| crystal | space group | method | V/N [Å^3/atom] | measured |
|---|---|---|---|---|
| Cs2Zn3N2S | P-1 | DFT-r2SCAN | 25.2 | - |
| LiSc2Ge2 | P4/mbm | DFT-r2SCAN | 18.7 | - |
| Y2CuGeBi | P63/mmc | DFT-r2SCAN | 23.8 | - |
| half-Heusler ErPdBi | - | DFT-PBE | 25.0 | - |
| Cr3Si11O16Se9 | R-3m | r2SCAN+rVV10 | 17.6 | - |
| AgNiF4 | P21/c | r2SCAN+rVV10 | 11.7 | - |
| Lu3H2O3F | Imm2 | r2SCAN+rVV10 | 11.6 | - |
| BiHgO2I | C2/c | r2SCAN+D4 | 23.1 | - |
| TaIrBe | Pnma | DFT-PBEsol | 13.1 | - |
| AgTaS3 | Cmcm | DFT-HSE06 | 18.7 | volume = 18.39 Å³/atom (diffraction) |
| Mn2O3 | Cc | r2SCAN+U | 10.4 | Mn2O3 (Ia-3): volume = 10.48 Å³/atom (diffraction) |
| Mn4Al | P21/m | DFT-r2SCAN | 14.5 | - |
| LuZrOsZn | P4/nmm | DFT-r2SCAN | 18.7 | - |
| Li3LaI6 | C2 | r2SCAN+rVV10 | 34.4 | - |
| Cs6Cr5S8 | Cm | DFT-r2SCAN | 30.9 | - |
| HfTi2N3Cl3 | Aea2 | r2SCAN+rVV10 | 18.8 | - |